DFT (LDA) gives Rh2Pd3Pt3 (C222) a D(E) averaged from about 0.2 eV below to about 0.2 eV above EF of 1.947 states/eV per atom.
DFT-r2SCAN gives CaGeO3 wollastonite (No. 2) a mean atomic volume of 14.6 A^3/atom. Measurements on it find a volume of 14.31 Å³/atom (diffraction).
DFT-HSE06 predicts that the silver cobalt tin sulfide Ag2CoSnS4 (No. 82) (+1% biaxial strain in the (001) plane) has a calculated bandgap energy of 2.02 eV.
DFT (LDA) gives AgNCO (Cmcm) a mean atomic volume of 13.3 A^3/atom.
DFT-r2SCAN gives CrAu2Ni intermetallic (No. 119) (-3.6% uniaxial strain along [110], other dimensions held) a D(E) averaged from about 0.4 eV below to about 0.4 eV above EF of 0.783 states/eV per atom and a largest atomic spin magnetic moment of 3.543 Bohr magnetons.
DFT-r2SCAN gives the lead magnesium sulfide PbMg2S3 (No. 156) a mean atomic volume of 26.2 A^3/atom.
DFT-PBEsol predicts that Sr2UZnO6 (Fm-3m) has a Hill-averaged shear modulus GH of 47.42 GPa, a Young's modulus (Voigt–Reuss–Hill average) of 126.7 GPa, a C11 of 198.7 GPa, a C12 of 93.33 GPa and a C44 of 44.20 GPa.
rVV10 predicts that C10H4N4S4 (P21/c) (at 6 GPa) has a mean atomic volume of 10.5 A^3/atom. When C10H4N4S4 (P21/c) at ambient pressure is measured, the volume is 13.06 Å³/atom (291 K, diffraction).
DFT (LDA) gives Pb2ZnSnTe4 (P4/mmm) (at 1.5 GPa) a D(E) averaged from about 0.2 eV below to about 0.2 eV above EF of 0.227 states/eV per atom.
DFT-r2SCAN predicts that TaCu3Al2 intermetallic (No. 194) has an a-axis length of 4.114 Å, a unit-cell edge length c of 11.14 Å, a theoretical density of 8.659 g/cc and a mean nearest-neighbour (NN) spacing of 2.494 Å.
WC gives Ir7Sn intermetallic (No. 225) a D(E) averaged from about 0.2 eV below to about 0.2 eV above EF of 0.818 states/eV per atom.
DFT-PBEsol gives ordered ZnS0.625Se0.25Te0.125 (No. 156) (-1.5% biaxial strain in the (0001) plane) a mean atomic volume of 20.5 A^3/atom.
DFT (LDA) predicts that RuAgPtNiAl4 (No. 47) has a mean atomic volume of 13.3 A^3/atom.
SCAN+rVV10 predicts that VSn2 intermetallic (No. 70) (remark: doubtful: it includes the strain energy of another functional's geometry) has a formation energy of -0.10 eV per atom.
MACE-MPA-0 (machine-learned potential) predicts that the yttrium iron iridium silicide YFeIrSi2 (No. 119) (+2% biaxial strain in the (001) plane, other dimensions held) has an energy relative to the unstrained structure of 13.32 meV/atom and a ⟨σ∥⟩ (tension positive) of 6.335 GPa.
DFT-HSE06 gives ordered In0.75Ga0.25P0.75Sb0.25 (No. 8) (-1.5% uniaxial strain along [010]) a calculated bandgap energy of 0.18 eV.
DFT-r2SCAN predicts that ZrNbW4Cr2N4 (No. 107) (+2.4% uniaxial strain along [001]) has an average transverse strain of -0.514 %.
DFT-r2SCAN gives the hafnium gallium nitride Hf6GaN (No. 148) a theoretical density of 12.71 g/cc, a mean nearest-neighbour (NN) spacing of 2.318 Å, an a-axis length of 8.351 Å, a unit-cell edge length c of 7.492 Å and a mean radius of the first coordination shell around the hafnium site of 2.217 Å.
MACE-MPA-0 (machine-learned potential) gives Y3Cu3AlIn2 intermetallic (No. 38) (Amm2 order with 33% unlike pairs) an energy per atom referenced to the Amm2-ordered phase with 67% unlike pairs of 3.443 meV/atom.
DFT-r2SCAN gives Ba2Na2Te2Se (No. 12) a mean atomic volume of 37.9 A^3/atom.
TASK gives B4SbAsP2 (No. 6) a directionally averaged hole effective mass (harmonic mean) of 0.290 m_0.
PET-OMat-S (machine-learned potential) predicts that the yttrium cobalt fluoride YCoF6 (No. 148) has a mean atomic volume of 15.0 A^3/atom.
r²SCAN+rVV10 gives the nickel gold sulfide Ni3AuS (No. 221) (remark: doubtful) a D(E) averaged from about 0.2 eV below to about 0.2 eV above EF of 0.568 states/eV per atom.
HSE06+D3(BJ) gives C9H5N (No. 2) (+1.5% biaxial strain in the (010) plane) (remark: doubtful: the cell may not be fully relaxed) a calculated lowest direct bandgap of 3.927 eV and a directionally averaged hole effective mass (harmonic mean) of 3.310 m_0.
DFT-PBEsol gives ScTi2Fe3 intermetallic (No. 123) a D(E) averaged from about 0.2 eV below to about 0.2 eV above EF of 0.727 states/eV per atom.
PET-OMAD-S (machine-learned potential) gives Au5Sn4Bi intermetallic (No. 156) (remark: without LO-TO splitting) a highest-frequency Γ mode without LO–TO splitting of 148 1/cm.
DFT-r2SCAN gives Ba2AsH (No. 129) a Debye temperature ΘD from the average sound velocity of 207.5 K.
HISS gives CH3N3O2Se (No. 2) (-0.8% biaxial strain in the (010) plane) a calculated bandgap energy of 5.80 eV.
SevenNet-0 (machine-learned potential) predicts that MnCo2Pd5 (Cmmm) has a minimum optical phonon frequency ω_min at the Γ point (imaginary modes negative) of -47.69 1/cm.
DFT-r2SCAN predicts that the yttrium scandium aluminum nitride Y3Sc2Al2N7 (No. 139) has a theoretical density of 4.907 g/cc, a mean nearest-neighbour (NN) spacing of 2.139 Å, an a-axis length of 3.297 Å, a unit-cell edge length c of 31.67 Å and an average Al-site bond length (6 nearest neighbors) of 2.259 Å.
MACE-MPA-0 (machine-learned potential) gives Mn2Fe3Ga3 intermetallic (No. 47) a formation energy of -0.12 eV per atom.
GLLB-SC predicts that thiogallate-type CdAl2Se4 has an effective mass of electrons of 0.22 m_0.